{"compound": "Hg6S3Te2Se", "space_group": "P31m, trigonal", "method": "DFT (PBE)", "remark": "doubtful", "elastic constant C44 [GPa]": 11.02, "Poisson's ratio (Hill average)": 0.367, "longitudinal speed of sound in a polycrystal [km/s]": 2.789, "transverse speed of sound in a polycrystal [km/s]": 1.278, "elastic Debye temperature [K]": 136.9}
{"compound": "NaNbO3", "space_group": "R3m", "system": "+1.5% biaxial strain in the (0001) plane", "method": "DFT (PBE)", "energy relative to the unstrained cell [meV/atom]": 4.356, "mean in-plane stress, positive in tension [GPa]": 3.642}
{"compound": "SnSi5C6", "space_group": "C2, monoclinic", "system": "(100)-plane biaxial strain: +2.4%, cell clamped out of plane", "method": "r2SCAN meta-GGA", "mean distance to the nearest neighbour [Å]": 1.926, "shortest distance from C to its first shell of neighbours [Å]": 1.899, "longest distance from C to its first shell of neighbours [Å]": 2.153}
{"compound": "TiZrPb2O6", "space_group": "Pmm2, orthorhombic", "system": "+3% equibiaxial strain in (001)", "method": "SevenNet-0 (machine-learned potential)", "mean in-plane stress, positive in tension [GPa]": 1.893}
{"compound": "AgSbSe2", "space_group": "P3m1, trigonal", "method": "HSE06 hybrid DFT", "calculated band gap [eV]": 0.77, "expt.": "AgSbSe2 (Fm-3m): band gap = 0.58 eV (298 K)"}
{"compound": "In7P3Sb4", "space_group": "Imm2, orthorhombic", "system": "ε_[100] = -0.5%, uniaxial", "method": "DFT (PBE)", "lattice constant a [Å]": 4.468, "lattice constant b [Å]": 4.493, "lattice constant c [Å]": 44.43, "density [g/cm³]": 5.152, "mean distance to the nearest neighbour [Å]": 2.721, "shortest distance from In to its first shell of neighbours [Å]": 2.634}
{"compound": "HfZrPb2O6", "space_group": "P4mm, tetragonal", "method": "DFT (PBE)", "formation energy [eV per atom]": -2.54}
{"compound": "Al2InP3", "space_group": "Pmm2, orthorhombic", "system": "ε_[010] = +1%, uniaxial", "method": "HSE06@PBE", "calculated smallest direct gap [eV]": 2.197}
{"compound": "Pd4GeGa", "space_group": "P-6m2", "method": "DFT (PBEsol)", "density [g/cm³]": 10.86, "mean distance to the nearest neighbour [Å]": 2.560, "lattice constant a [Å]": 4.277, "lattice constant c [Å]": 5.483, "mean distance from the Ga site to its 3 nearest neighbours [Å]": 2.469}
{"compound": "L10 CoPt", "space_group": "P4/mmm", "system": "spins alternating (110) planes", "method": "DFT (PBE)", "density of states within about 0.4 eV of the Fermi level [states/eV per atom]": 2.058, "largest spin moment on one atom [μB]": 1.424, "energy relative to the ferromagnetic start [meV per Co atom]": 284.4, "expt.": "CoPt (P4/mmm): ordered moment = 1.7 μB (for Co, on a powder)"}
{"compound": "ZrPbO3", "space_group": "P4mm, tetragonal", "method": "DFT (PBE)", "volume [Å³ per atom]": 15.1, "expt.": "ZrPbO3 (Pbam): volume = 14.25 Å³/atom (300 K, diffraction)"}
{"compound": "FeCrTm2B4", "space_group": "Pmmn, orthorhombic", "method": "DFT (PBE)", "volume [Å³ per atom]": 12.6}